Simulation summary

* RbBrI6 (C2/m), on the lattice of CsBrI6: DD-RSH-CAM calculated bandgap 2.1 eV
* Os2O2BrCl3 (C2): r²SCAN+rVV10 average volume per atom 19 Å^3/atom
* InS (I4/mmm), at 1.5 GPa: PET-OMat-S (machine-learned potential) average volume per atom 22 Å^3/atom; vs observed: InS (Pnnm) at ambient pressure: volume = 23.29 Å³/atom (diffraction)
* GeS2 (P42/nmc), +3% uniaxial strain along [001]: rVV10 calculated smallest direct gap 0.990 eV
* Cu4Sb4Se3STe4 (Pm), -2% biaxial strain in the (001) plane: HSE06+D3(BJ) calculated bandgap 0.9 eV
* Hf2Ge (I4/mcm), -3% uniaxial strain along [110]: vdW-DF3-opt1 average volume per atom 18 Å^3/atom
* Hg2Eu (P6/mmm): GGA-PBEsol average volume per atom 25 Å^3/atom; vs observed: volume = 26.42 Å³/atom (diffraction)
* Nb (Pm-3n): AM05 DOS near E_F (about ±0.2 eV) 1.464 states/eV per atom
* Y2Se3 (P-3m1): MS0 average volume per atom 27 Å^3/atom
* NbZrO4 (R-3m), +1% uniaxial strain along [0001]: GGA-PBEsol average volume per atom 10 Å^3/atom
* Y4SiPTe2 (Imma): LDA ΔH_f -1.4 eV atom⁻¹
* NiAs-type ScTe (P63/mmc), -2.4% uniaxial strain along [11-20], other dimensions held: r²SCAN DOS near E_F (about ±0.2 eV) 0.751 states/eV per atom, total energy per atom referenced to zero strain 4.721 meV/atom, uniaxial stress (+ tensile, − compressive) -2.523 GPa
* Mg3SSe2 (P3m1): PET-OMAD-S (machine-learned potential) lowest optical phonon frequency at Γ (imaginary shown as negative) 28.59 cm^-1
* Al5RhZr (P4/mmm): AM05 average volume per atom 17 Å^3/atom
* Ti2CoCuAl4 (R-3m), -1% biaxial strain in the (11-20) plane: SevenNet-l3i5 (machine-learned potential) average volume per atom 14 Å^3/atom
* Ga2Pd9Ta (I4/mmm), I4/mmm order with 56% unlike pairs: PET-OMat-S (machine-learned potential) average volume per atom 15 Å^3/atom
* BiNb2S6 (C2/m), -0.5% biaxial strain in the (001) plane: HSE12s DOS near E_F (about ±0.2 eV) 0.101 states/eV per atom
* ZrTiCN (R3m), -0.8% uniaxial strain along [1-100]: r²SCAN average strain perpendicular to the loading direction 0.174 %
* CrScB4 (Cmmm): OFR2 ΔH_f -0.7 eV atom⁻¹
* β-InSe (P63/mmc): DD-r²SCANH calculated bandgap 1.6 eV; vs observed: band gap = 1.28 eV
* CuV (P4/mmm): GGA-PBEsol lattice parameter along the a axis 2.450 Å, unit cell dimension c 4.012 Å, mass per unit volume 7.891 g/cm3, average nearest-neighbor distance 2.450 Å
* AlInSbAs (Pmm2): TPSS calculated smallest direct gap 0.243 eV
* Ne (Fm-3m), at 4.5 GPa: HSE06+D3 calculated bandgap 15.5 eV; vs observed: Ne (solid, Fm-3m) at ambient pressure: band gap = 21.3 eV
* Al2Co3Fe (P4/mmm): WC net magnetic moment μ 0.8 μB per atom